Computed values

Calculations on Hf2NbCN2 [I4mm] with PBEsol yield a density of 11.97 g/cm³, a mean distance to the nearest neighbour of 2.217 Å, a lattice constant a of 3.172 Å, a lattice constant c of 13.51 Å and a mean distance from the Nb site to its 6 nearest neighbours of 2.245 Å.

With HSE06@PBE, we obtain for ordered ZnSe0.5Te0.5 [P3m1] (+1% uniaxial strain parallel to [0001]) a calculated smallest direct gap of 1.188 eV. Measurements on unstrained ZnSe0.5Te0.5 (alloy, F-43m) find a band gap of 2.12 eV.

Calculations on K2AgFeF6 [Fm-3m] (+2% uniaxial strain along [111]) with PBE (remark: not the ground state) yield a net moment of 0.50 μB/atom.

With PET-OMAD-S (machine-learned potential), we obtain for Ba2ZrTiO6 [P4/mmm] (-1.2% uniaxial strain parallel to [100]) a volume of 13.5 Å³/atom.

With PBEsol, we obtain for NaMoO2 [R-3m] a lattice constant a of 2.822 Å, a lattice constant c of 17.71 Å, a density of 6.155 g/cm³, a mean distance to the nearest neighbour of 2.159 Å, a shortest distance from O to its first shell of neighbours of 2.118 Å and a longest distance from O to its first shell of neighbours of 2.282 Å. Experiment gives NaMoO2 (R-3m) a = 2.92, c = 17.12 Å (α-NaFeO2 type).

Calculations on an atomically thin sheet of ZrSnS4 with LDA yield an ionization energy of 6.64 eV.

With LDA, we obtain for TaOS [Cmmm] a volume of 14.7 Å³/atom.

With PBE, we obtain for VCoSi [F-43m] a density of 5.728 g/cm³, a mean distance to the nearest neighbour of 2.351 Å, a lattice constant a of 5.428 Å and a mean distance from the Co site to its 8 nearest neighbours of 2.351 Å.

With r2SCAN, we obtain for SrNaIn2 [Fm-3m] a density of states within about 0.2 eV of the Fermi level of 0.449 states/eV per atom and a mean Fermi velocity of 9.018 10⁵ m/s.

Calculations on LiI [P63mc] (-0.75% biaxial strain in the (0001) plane) with PBEsol yield a volume of 31.6 Å³/atom. As measured, unstrained LiI (Fm-3m) has a volume of 27.00 Å³/atom (diffraction).

Calculations on EuGaO3 [C2/m] with PBEsol yield a shortest distance from Eu to its first shell of neighbours of 2.302 Å and a longest distance from Eu to its first shell of neighbours of 2.396 Å.

With EAM (force field), we obtain for FeCo2Pt [Cm] a lowest optical phonon at the zone centre (negative if imaginary) of 59.91 cm⁻¹.

With WC, we obtain for Ti3AlN [Pm-3m] (+1.5% biaxial strain in the (001) plane, other dimensions held) an energy relative to the unstrained cell of 6.512 meV/atom and a mean in-plane stress, positive in tension of 5.124 GPa.

With PET-MAD-S 1.6 (machine-learned potential), we obtain for NaLaAg2Zn2 [Cm] (-0.8% uniaxial strain along [010]) a volume of 21.6 Å³/atom.

Calculations on Al4TeSeS2 [P3m1] (+1.5% uniaxial strain along [1-100], other dimensions held) with PBE+D3(BJ) yield an energy relative to the unstrained cell of 1.419 meV/atom and a uniaxial stress, positive in tension of 1.387 GPa.

Calculations on niobium monophosphide (NbP) [P-6m2] (P = 2.5 GPa) with PBEsol yield a density of states within about 0.2 eV of the Fermi level of 0.244 states/eV per atom and a mean Fermi velocity of 3.266 10⁵ m/s.

With r2SCAN, we obtain for ordered Zr0.5Ti0.5O2 [P-4m2] (P = 10 GPa) (remark: doubtful) a mean electron mass of 1.09 m_e.

With rev-vdW-DF2, we obtain for WCrO6 [P21/m] ((001) biaxial strain, ε = +1%) a hole mass (harmonic mean over directions) of 1.785 m_e, an energy relative to the unstrained cell of 1.315 meV/atom and a mean in-plane stress, positive in tension of 1.797 GPa.

Calculations on YAlN2 [P3m1] with MACE-MPA-0 (machine-learned potential) yield a bulk modulus of 129 GPa.

Calculations on AuCdIn8 [C222] with PBEsol yield a density of 8.133 g/cm³, a mean distance to the nearest neighbour of 2.846 Å, a lattice constant a of 6.890 Å, a lattice constant b of 11.49 Å, a lattice constant c of 6.332 Å and a mean distance from the Au site to its 8 nearest neighbours of 2.840 Å.

With LDA, we obtain for Sr2HfNbO6 [P4/mmm] a density of 6.902 g/cm³, a mean distance to the nearest neighbour of 2.168 Å, a lattice constant a of 5.695 Å, a lattice constant c of 4.025 Å and a mean distance from the Hf site to its 6 nearest neighbours of 2.029 Å.

With PET-MAD-S 1.6+D3(BJ) (machine-learned potential), we obtain for anhydrous magnesium chloride (MgCl2) [Fm-3m] a volume of 20.7 Å³/atom. In experiments on MgCl2 (P-3m1), the volume is 22.68 Å³/atom (diffraction).

With PBEsol+U, we obtain for wolframite-type nickel tungsten oxide (+1.5% uniaxial strain parallel to [001]) a largest spin moment on one atom of 1.791 μB. In experiments on unstrained NiWO4 (P2/c), the ordered moment is 2.25 μB (single crystal, for Ni, single-crystal neutron diffraction).

Calculations on wurtzite AlSb [P63mc] with r2SCAN yield a density of 4.179 g/cm³, a mean distance to the nearest neighbour of 2.675 Å, a lattice constant a of 4.359 Å, a lattice constant c of 7.184 Å and a shortest distance from Al to another atom of 2.675 Å. In experiments on AlSb (F-43m), the density is 4.218 g/cm³ (298 K).

With LAK, we obtain for NbZr2O6 [Immm] (under biaxial strain of -2.4% in the (001) plane, other dimensions fixed) a calculated band gap of 0.00 eV.

With PBE, we obtain for YLi2B2C [I4/mmm] an energy of formation of -0.20 eV/atom.

With PBE, we obtain for AuCuSnSb [P3m1] (same cell size and shape as AuCuSnBi) a mean distance to the nearest neighbour of 2.765 Å and a mean distance from the Sb site to its 6 nearest neighbours of 2.899 Å.

Calculations on K2IrMoO6 [P4/mmm] with HSE06 yield a net moment of 0.07 μB/atom.

With PET-OMat-S (machine-learned potential), we obtain for ordered Ga0.5Al0.5N [Pm] a volume of 9.1 Å³/atom.

Calculations on Zn3SeTe2 [P3m1] with GW (G0W0@LDA) yield a calculated smallest direct gap of 1.214 eV.

Calculations on CaHfMoO6 [P312] with PBEsol yield a calculated smallest direct gap of 2.845 eV.

With non-SCC DFTB+LJ (tight binding), we obtain for h-BN [P63/mmc] (+3% uniaxial strain along [0001], other dimensions held) (remark: doubtful) a hole mass (harmonic mean over directions) of 0.945 m_e.